Simulation summary

GGA-PBEsol predicts that Li3Sc(BO3)2 in C2 has an average volume per atom of 9 Å3/atom. In the lab, Li3Sc(BO3)2 (P21/c) shows a volume of 9.69 Å³/atom (293 K, diffraction).
r2SCAN+rVV10 predicts that MgAl2Te4 in R-3m has an average volume per atom of 31 Å3/atom.
r²SCAN predicts that ZrO(ClO2)2 in C2 has an average volume per atom of 17 Å3/atom.
r2SCAN+rVV10 predicts that CsP2 in Cmcm has an average volume per atom of 35 Å3/atom.
r²SCAN predicts that ZrSiSe in P4/nmm has an average volume per atom of 19 Å3/atom. Experimentally, ZrSiSe (P4/nmm) has a volume of 18.30 Å³/atom (diffraction).
r2SCAN+D4 gives Cu2IBr in P3m1 an average volume per atom of 24 Å3/atom.
r2SCAN+rVV10 predicts that Pt3Pb2Te2 in Pmmn has an average volume per atom of 24 Å3/atom.
HSE gives CaZn2O3 in R3m an average volume per atom of 13 Å3/atom.